orthorhombic chromium silicide CrSi₂ (Fddd), +3% biaxial strain in the (001) plane | r²SCAN | lowest optical phonon at the zone centre (negative if imaginary) 175.4 cm⁻¹
MgCdPb2N4 (I-4) | PBEsol | lowest optical phonon at the zone centre (negative if imaginary) 93.23 cm⁻¹
In5GaAsPSb4 (Cm) | BEEF-vdW | lowest optical phonon at the zone centre (negative if imaginary) 30.19 cm⁻¹
tetragonal Ti₃RuCd₂ intermetallic (P4/mmm) | r²SCAN | lowest optical phonon at the zone centre (negative if imaginary) 76.95 cm⁻¹
tetragonal calcium gold ruthenium silicide CaAuRuSi₂ (I-4m2) | r²SCAN | lowest optical phonon at the zone centre (negative if imaginary) 111.3 cm⁻¹
tetragonal AlBP₂ (P-4m2), at 12 GPa | r²SCAN | lowest optical phonon at the zone centre (negative if imaginary) 180.7 cm⁻¹
cubic TiCuPtAl intermetallic (F-43m) | r²SCAN | lowest optical phonon at the zone centre (negative if imaginary) 95.55 cm⁻¹
monoclinic potassium calcium titanium sulfide K₂CaTiS₄ (P2/m) | PET-OMat-S (machine-learned potential) | lowest optical phonon at the zone centre (negative if imaginary) -144.9 cm⁻¹
HgAl2 (Fm-3m) | SOGGA | lowest optical phonon at the zone centre (negative if imaginary) 207.4 cm⁻¹
cubic lithium copper titanium telluride LiCu₃TiTe₄ (P-43m), +4.5% biaxial strain in the (111) plane, other dimensions held | PET-MAD-S 1.6 (machine-learned potential) | lowest optical phonon at the zone centre (negative if imaginary) 58.88 cm⁻¹
rhombohedral Y₆TeO₁₂ (R-3) | PBEsol | lowest optical phonon at the zone centre (negative if imaginary) 117.3 cm⁻¹
rhombohedral cadmium beryllium telluride Cd₄BeTe₅ (R3m), +1% uniaxial strain along [0001] | r²SCAN | lowest optical phonon at the zone centre (negative if imaginary) 22.06 cm⁻¹ | mean electronic relative permittivity 7.415 | long-wavelength refractive index (mean over directions) 2.723
trigonal lanthanum zirconium cobalt germanide LaZrCo₂Ge₂ (P-3m1) | PBEsol | lowest optical phonon at the zone centre (negative if imaginary) 99.94 cm⁻¹
rhombohedral BaIr₂Ni intermetallic (R3m) | PBEsol | lowest optical phonon at the zone centre (negative if imaginary) 45.35 cm⁻¹
orthorhombic Sn₂Si₂CGe₃ (Amm2), -4.5% uniaxial strain along [001], other dimensions held | PBEsol | lowest optical phonon at the zone centre (negative if imaginary) 37.50 cm⁻¹
cubic Pd₃Zn intermetallic (Pm-3m), -0.75% biaxial strain in the (001) plane | HSE06 | lowest optical phonon at the zone centre (negative if imaginary) 127.2 cm⁻¹
trigonal Cd₆S₅Se (P3m1) | Stillinger-Weber (force field) | lowest optical phonon at the zone centre (negative if imaginary) 42.46 cm⁻¹
trigonal barium gold cadmium arsenide Ba₃Au₂Cd₂As₄ (P-3m1) | MACE-MPA-0 (machine-learned potential) | lowest optical phonon at the zone centre (negative if imaginary) 32.89 cm⁻¹
smithsonite (ZnCO3) (R-3c), at 1.5 GPa | r²SCAN | lowest optical phonon at the zone centre (negative if imaginary) 154.8 cm⁻¹ | mean lattice thermal conductivity at 300 K 6.139 W/(m K) | lattice thermal conductivity across the c axis at 300 K 5.990 W/(m K) | lattice thermal conductivity along the c axis at 300 K 6.437 W/(m K) | mean lattice thermal conductivity at 300 K with a single isotope of each element 6.244 W/(m K); vs experimental value: ZnCO3 (R-3c): thermal conductivity 3.31 W/(m K) (polycrystal, 99% dense, 308 K, measured on a machined disk); ZnCO3 (R-3c) at ambient pressure: thermal conductivity 3.43 W/(m K) (polycrystal, 97% dense, 308 K, steady state)
orthorhombic Hg₃ZnSeTe₃ (Pmm2), +0.8% biaxial strain in the (001) plane | PET-OMAD-S (machine-learned potential) | lowest optical phonon at the zone centre (negative if imaginary) 18.41 cm⁻¹
rhombohedral In₄AlN₂As₃ (R3m) | r²SCAN | lowest optical phonon at the zone centre (negative if imaginary) -30.98 cm⁻¹
orthorhombic NaBO₂ (Cmc2₁), +3% uniaxial strain along [010], other dimensions held | PET-OMat-S+D3(BJ) (machine-learned potential) (remark: doubtful: it relaxed to a cell whose proportions differ from the given one's by over 8%) | lowest optical phonon at the zone centre (negative if imaginary) 52.92 cm⁻¹
tetragonal silver copper titanium sulfide Ag₂Cu₂TiS₄ (I-42m) | r²SCAN | lowest optical phonon at the zone centre (negative if imaginary) 47.00 cm⁻¹
trigonal GaGeP (P3m1), +4.5% shear strain between [0001] and [11-20] | PET-OMat-S (machine-learned potential) | lowest optical phonon at the zone centre (negative if imaginary) 58.80 cm⁻¹